First-principles data

formula	space group	case	theory	remark	result	observed
SrZnOSe	P63mc	-	strained cells' stresses (r2SCAN+rVV10)	-	AMSET input longitudinal modulus 108 GPa	-
CdAl4As4S	Imm2	(0 1 1) slab	r²SCAN	-	E_surf 1.01 J/m^2	-
W3MoSe8	P-6m2	-	r2SCAN+rVV10 with the gap of HSE06, with independent particles	-	maximum principal long-wavelength index of refraction 3.70; single-oscillator energy E_0 3.7 eV	-
BaAg2Te2	Pnma	(2 1 0) slab	r²SCAN	-	valence band maximum below the vacuum level 4.74 eV	-
PbIn2S4	Pnma	-	r2SCAN+rVV10	-	ρ_calc 6.04 g/cm^3; energy relative to competing phases -7 meV/atom; E_coh 3.73 eV atom⁻¹	PbIn2S4 (monoclinic): density = 5.23 g/cm³ (calculated from X-ray cell)
Sr2NiWO6	I4/m	(1 0 1) slab	r2SCAN+U	may be polar	E_surf 1.83 J/m^2	-
Zr21S8	I4/m	-	r²SCAN	-	hyperbolic window width ΔE 0.00 eV; C* (CIE L*C*h) 3; perceptual lightness L* 76; CIELAB red–green component 1; colour coordinate b* 3; plasma energy (minimum over polarisation directions) 1.26 eV	-
TaBO4	I41/amd	temperature: 300	HSE06	-	BTE-calculated κ_latt in the direction of easiest heat flow at 300 K (DFT-HSE06) 55.93 W/mK; κ_L,avg (300 K, isotopically pure, BTE, HSE06) 48.67 W/mK; four-phonon scattering rate normalized to the total rate for heat-carrying phonons at 300 K (BTE at the HSE06 level) 2.2 %; cutoff MFP giving half of the total lattice thermal conductivity at 300 K by the BTE with the HSE06 hybrid functional 195.8 nm; lattice contribution to the a-axis thermal conductivity at 300 K (HSE06 + BTE) 44.78 W/mK; phononic thermal conductivity κ_ph parallel to the crystallographic b axis at 300 K from the BTE at the HSE06 level 44.78 W/mK	-
Cd2ZnO3	Imm2	-	HSE06	-	magnetic moment 0.00 μB per atom	-
NbW3Mo2	Imma	(0 0 1) slab	r²SCAN	-	work function φ 4.62 eV	-
ZnGaPS	R3m	-	HSE06+D3	-	static dielectric constant 9.4	-
MnAu3Al	P21/m	(1 0 -1) slab	r²SCAN	-	work function φ 4.49 eV	-
Pr2Co15Al2	R-3m	-	r²SCAN	-	compression modulus 145 GPa	-
Ag2CdSnSeS3	Cm	-	r2SCAN+rVV10	-	ρ_calc 5.18 g/cm^3; energy relative to competing phases 23 meV/atom; E_coh 3.30 eV atom⁻¹	-
TiW3	Fm-3m	-	r2SCAN, from the optical spectrum	-	free-carrier plasma energy 7.42 eV	-
Ba3Bi5O12	Ia-3d	(1 1 0) slab	r²SCAN	-	work function φ 3.82 eV	-
Tl6Te3S	C2/m	-	r2SCAN+rVV10	-	cell volume per atom 32.3 Å³/atom	-
Tl4As2O7	P-3m1	(20-21) surface	r2SCAN+rVV10	-	E_surf 0.42 J/m^2	-
thiogallate-type CdAl2Se4	-	-	AMSET without the carriers' screening of phonons (r2SCAN's bands fitted to HSE06's, with spin-orbit coupling)	-	Fröhlich scattering fraction for holes in the impurity-free crystal at 600 K 92 %; AMSET peak σS² along the most favorable axis divided by σS² along the least favorable axis at equal p-type doping and 600 K 1.6; peak thermoelectric power factor (PF) for holes along the most favorable axis calculated with AMSET at 600 K 9.7 μW/(cm K²); AMSET electrical conductivity at 600 K for a hole concentration of 10¹⁹ cm⁻³ 4 S/cm; hole drift mobility μ computed using AMSET at a carrier density of 10¹⁹ cm⁻³ and 600 K 3 cm2/V·s	-
La2PdCu3	Fmmm	-	linear response in r2SCAN	-	λ 0.60	-
Co2MnSn	Fm-3m	-	r2SCAN+rVV10	-	magnetic moment 1.29 μB per atom	saturation moment per atom = 1.27 μB (saturation magnetisation)
BaCuCl3	Cmcm	-	r2SCAN+rVV10	-	rigidity modulus 15 GPa; Young's modulus E 40 GPa	-
AgBiOS	P4/nmm	-	r2SCAN+rVV10	-	compression modulus 92 GPa	-
YTa2Al4	I4/mmm	-	r2SCAN with the coupling to phonons	-	Sommerfeld constant γ from r2SCAN 7.90 mJ/(mol K²)	-
Ga2Te3	Cc	-	r²SCAN	-	lattice thermal conductivity κ_a at 300 K from r2SCAN BTE calculations 3.52 W/mK; r2SCAN lattice thermal conductivity κ_L in the b direction at 300 K from the phonon Boltzmann equation 2.67 W/mK; c-axis lattice thermal conductivity at 300 K from the Boltzmann transport equation with r2SCAN 3.74 W/mK; phonon MFP at 50% of cumulative κ_L at 300 K from the Boltzmann transport equation with r2SCAN 76.9 nm; average LTC at 300 K excluding isotope scattering, from r2SCAN Boltzmann transport calculations 3.31 W/mK; four-phonon scattering fraction for heat-carrying modes at 300 K from the Boltzmann transport equation with r2SCAN 11.4 %	Ga2Te3 (defect zinc-blende, F-43m): thermal conductivity = 0.5 W/(m K) (polycrystal, approximate, sintered pellet with in-plane vacancies, nearly temperature independent); Ga2Te3 (sphalerite, F-43m): thermal conductivity = 1.4 W/(m K) (approximate)
LuAP (LuAlO3)	-	-	r2SCAN with independent particles and HSE06's gap	-	Abbe number 64.8; polarization-dependent absorption edge shift 0.04 eV; high-frequency dielectric constant ε_∞ in the independent-particle approximation 3.69; photovoltaic efficiency limit for an absorber thickness of 500 nm 0.0 %; α(589 nm) 0.00 per μm	-
AgHg2BS4	Pmn21	(0 1 0) slab	r²SCAN	-	E_surf 0.23 J/m^2	-
Bi6NbO12	R-3	-	Meep, on r2SCAN	-	wire-grid polarisation extinction ratio for 365 nm light 5.2 dB; transmission of the wire grid at 365 nm 88 %	-
Ag3HfTe4	P-43m	(111) surface	r²SCAN	-	E_surf 0.40 J/m^2	-
alpha-Na2PtO3	-	-	r²SCAN	-	enthalpy of formation -1.33 eV atom⁻¹	-
rhombohedral Sb2Te3	R-3m	no spin	r2SCAN+D4	-	enthalpy of formation -0.13 eV atom⁻¹	Sb2Te3 (R-3m): formation enthalpy = -59.05 kJ/mol (powder, 298 K, EMF with glycerol electrolyte)
Bi2ZnB2O7	Pba2	-	r²SCAN	-	rigidity modulus 49 GPa; Young's modulus E 127 GPa	-